Simulation summary

| compound | symmetry | case | theory | remark | result | experiment |
|---|---|---|---|---|---|---|
| PbZn4SSe4 | I-4m2 | - | PET-OMat-S (machine-learned potential) | - | volume per atom 25.6 Å3/atom | - |
| Hf₂ZrNbS₈ | P3m1 | +1.6% uniaxial strain parallel to [11̄00] | r2SCAN+D3(BJ) | - | average DOS within approximately ±0.4 eV of the Fermi level 0.215 states/eV per atom; total energy per atom referenced to zero strain 2.364 meV per atom; longitudinal stress in uniaxial tension (+) or compression (−) 2.275 GPa | - |
| Gd₂C | R3̄m | - | PBEsol+SOC | - | total magnetic moment per atom 5.06 μ_B/atom | saturation moment per atom = 5.2 μB (anti-CdCl2-type layered rhombohedral, single crystal, 2 K, vibrating sample magnetometry) |
| FeZn6 | Fm-3m | spins ferromagnetic | GGA-PBEsol | - | volume per atom 14.0 Å3/atom | - |
| Sr3Sc2O5Te | P4/mmm | - | HSE06 hybrid DFT | - | calculated E_g^dir 3.363 eV; VRH shear modulus G 48.79 GPa; Hill-averaged Young's modulus 123.6 GPa; elastic modulus C11 175.1 GPa; elastic modulus C12 96.39 GPa; elastic modulus C13 45.37 GPa | - |
| Al2Zr2TeSe | P4mm | +1% biaxial strain in the (110) plane | revTPSS | - | average DOS within approximately ±0.2 eV of the Fermi level 0.674 states/eV per atom; total energy per atom referenced to zero strain 1.497 meV per atom; mean biaxial stress (tension positive) 1.044 GPa | - |
| CuV₂O₆ | P1̄ | (001) in-plane biaxial strain of -0.8% | HSE06 hybrid DFT | - | a-axis lattice constant 3.567 Å; b-axis lattice constant 5.022 Å; cell length c 6.824 Å; ρ_calc 3.717 g cm⁻³; ⟨d_NN⟩ 1.717 Å; minimum first-shell distance around V 1.628 Å | CuV2O6 (P-1): a = 3.543 Å (diffraction, on the paper's own axes) |
| Ru₂NiSnSi₂ | P4/mmm | - | r2SCAN meta-GGA | - | elastic modulus C33 299.8 GPa; elastic modulus C44 44.90 GPa; Hill-averaged Poisson ratio 0.365; polycrystalline longitudinal sound velocity 5.583 km/s; shear sound speed (polycrystalline) 2.573 km/s; Debye temperature (elastic) 362.9 K | - |
| ordered W₀.₇₅Mo₀.₂₅S₂ | Imm2 | (010) in-plane biaxial strain of -2% | rev-vdW-DF2 | - | volume per atom 17.4 Å3/atom | - |
| CaSn₄Se₅ | R3̄m | strained +3.6% in shear between [0001] and [112̄0] | BEEF-vdW | - | total energy per atom referenced to zero strain 4.393 meV per atom; shear stress σ_s 1.359 GPa | - |
| V₆WPd | Pmmm | - | HSE06 hybrid DFT | - | average DOS within approximately ±0.4 eV of the Fermi level 0.577 states/eV per atom | - |
| NbRu₅Ge₄ | P4/mmm | - | r2SCAN+SOC | doubtful: it includes the strain energy of another functional's geometry | formation energy -0.24 eV per atom | - |
| NaBaTiBiO₆ | F4̄3m | (001) in-plane biaxial strain of +1% | GGA-PBEsol | - | total energy per atom referenced to zero strain 2.403 meV per atom; mean biaxial stress (tension positive) 3.131 GPa | - |
| Ge6O | P-31m | - | r2SCAN-L | - | volume per atom 17.8 Å3/atom | - |
| NaSbO₃ | Cmcm | +1% uniaxial strain parallel to [010] | r2SCAN meta-GGA | doubtful | directionally averaged hole effective mass (harmonic mean) 1.457 m_e | - |
| TiRh | P4/mmm | - | SCAN | - | volume per atom 14.6 Å3/atom | volume = 14.60 Å³/atom (diffraction) |